Ag₄CdHgSi₂Se₂Te₆ (No. 8) by DFT (PBEsol) (remark: doubtful: it relaxed to a cell whose proportions differ from the given one's by over 8%) → volume 29.1 Å³ per atom
V4Cr5 (I4/mmm) by r2SCAN meta-GGA → ΔEf 0.09 eV per atom
LaAuS2 (C2/m), (010) surface, 9.2 Å film by PBEsol+D3(BJ) → computed min. direct gap 1.671 eV
SrCu2Al3 (Cmcm), neutral Cu vacancy, 24-atom cell, from the pure elements by HSE06 hybrid DFT (remark: doubtful: it includes the strain energy of another functional's geometry) → energy of formation 1.52 eV
ordered Cd₀.₈Hg₀.₂S (No. 44), (100) face, 8.3 Å slab by HSE06 hybrid DFT → computed min. direct gap 2.389 eV
La₄Pt₃Pb (No. 25) by PET-OMAD-S (machine-learned potential) → volume 26.5 Å³ per atom
zircon-type EuCrO₄ by HSE06 hybrid DFT → total magnetic moment per atom 1.17 μB per atom
Ag₂CdSiS₄ (No. 31) by r2SCAN meta-GGA → cell parameter a 7.651 Å, unit-cell edge length b 7.035 Å, c-axis lattice parameter 6.607 Å, volumetric mass density 4.524 g/cm^3, mean nearest-neighbor separation 2.279 Å, avg. distance from Si to its 4 NNs 2.135 Å; vs expt.: a = 7.957 Å (single crystal, 294 K, single-crystal X-ray diffraction, on the paper's own axes)